compound, symmetry, system, method, remark, average volume per atom [Å³/atom], expt.
Ta8Nb2B5, C2/m, -, GGA-PBEsol, -, 14.3, -
Sc2GaIn3N6, Cm, -2% biaxial strain in the (100) plane, GGA-PBEsol, -, 11.4, -
orthorhombic CuAlO2 (cuprous aluminate), Cmc21, at 2.5 GPa, revTPSS, -, 10.6, CuAlO2 (R-3m) at ambient pressure: volume = 10.04 Å³/atom (diffraction)
hexagonal NbWMo2Se8, P-6m2, +1.5% uniaxial strain along [1-100], GFN1-xTB (tight binding), doubtful: it relaxed to a cell whose proportions differ from the given one's by over 8%, 19.2, -
orthorhombic WMoGeSi3, Amm2, -2.25% uniaxial strain along [001], GGA-PBE, -, 13.9, -
cubic ZrSiO4 (zirconium silicate), F-43m, -, GGA-PBE, doubtful, 23.8, ZrSiO4 (I41/amd): volume = 10.97 Å³/atom (diffraction)
monoclinic SrAg4BaO4, C2, -, GGA-PBEsol, doubtful: it relaxed to a cell whose proportions differ from the given one's by over 8%, 17.2, -
monoclinic TiSi3O8, P2/m, -, PW91, -, 8.7, -
cubic AgCo3, Pm-3m, -, MACE-MPA-0 (machine-learned potential), -, 12.6, -
tetragonal AuCuAl4, I422, -, MACE-MPA-0 (machine-learned potential), -, 16.4, -
monoclinic TaVH, Cm, -2% biaxial strain in the (001) plane, PET-OMat-S (machine-learned potential), -, 11.3, -
Fe2PtMn9, P4/mmm, -1.5% uniaxial strain along [100], LDA, -, 10.4, -